tetragonal FeO6Pb2Ta [P4/mmm] (under biaxial strain of -2.4% in the (110) plane) was studied in HSE06 hybrid DFT (remark: not the ground state), where its largest spin moment on one atom equals 4.254 μB. In experiments on unstrained FeO6Pb2Ta (alloy, R3m), the ordered moment is 3.08 μB (for Fe, 10 K, neutron powder diffraction).
Within r2SCAN meta-GGA, tetragonal Br5Cs2IMo [I4mm] (-2.25% equibiaxial strain in (001), other strain components zero) is found to have a net magnetic moment of 0.22 μB/atom.
monoclinic In4PbPd6Sn [C2/m] was studied in r2SCAN meta-GGA, where its volume equals 18.2 Å³/atom.
Within r2SCAN meta-GGA, rhombohedral CSn [R3m] is found to have a volume of 16.1 Å³/atom.
tetragonal Cl5Rb2SbSe [I4mm] was studied in PET-MAD-S 1.6 (machine-learned potential), where its volume equals 30.2 Å³/atom.
orthorhombic CsCuSe [Cmcm] was studied in PET-MAD-S 1.6+D3(BJ) (machine-learned potential), where its shear modulus (Hill average) equals 7.01 GPa, its Young's modulus (Hill average) equals 18.42 GPa, its Poisson's ratio (Hill average) equals 0.314, its longitudinal speed of sound in a polycrystal equals 2.457 km/s, its transverse speed of sound in a polycrystal equals 1.280 km/s and its elastic Debye temperature equals 129.6 K.
Within r²SCAN+rVV10, trigonal In2Sn2Te5 [P3m1] (P3m1-type order, 21% pairs of dissimilar atoms) is found to have a density of states within about 0.4 eV of the Fermi level of 0.343 states/eV per atom and an energy relative to the P-3m1 order with 29% unlike pairs of -0.527 meV/atom.
tetragonal AsGdMgO [P4/nmm] was studied in v2-sregTM, where its mean electron effective mass equals 0.33 m_e.
Within GGA-PBEsol, tetragonal Al7CdSr2 [P-4m2] (remark: without LO-TO splitting) is found to have a highest zone-center phonon frequency of 372 cm-1.
W5Mo4 [I4/mmm] (+4.5% uniaxial strain along [110], other dimensions held) was studied in r2SCAN meta-GGA, where its density of states within about 0.2 eV of the Fermi level equals 0.474 states/eV per atom, its energy relative to the unstrained cell equals 44.15 meV/atom and its uniaxial stress, positive in tension equals 19.05 GPa.
Within DSH, SrPbF6 [R-3] (on the lattice of BaPbF6) is found to have a computed smallest direct gap of 8.207 eV.
Within DFT-LDA, monoclinic Ga2N5Sc3 [C2/m] is found to have a computed band gap of 0.99 eV.
tetragonal GaNb2 [I4/mmm] was studied in r2SCAN meta-GGA, where its density of states within about 0.2 eV of the Fermi level equals 0.926 states/eV per atom, its mean Fermi velocity equals 2.767 10⁵ m/s, its shear modulus (Hill average) equals 66.66 GPa, its Young's modulus (Hill average) equals 176.6 GPa, its elastic constant C11 equals 242.7 GPa and its elastic constant C12 equals 147.6 GPa.
Within r2SCAN meta-GGA, orthorhombic GeLi2O3 [Cmc21] is found to have a formation energy of -2.18 eV/atom.
rhombohedral Cd3HgS2Te2 [R3m] was studied in WC, where its volume equals 29.6 Å³/atom.
BaY2Se3 [P-3m1] (P-3m1 order) was studied in r2SCAN meta-GGA, where its density of states within about 0.4 eV of the Fermi level equals 0.392 states/eV per atom.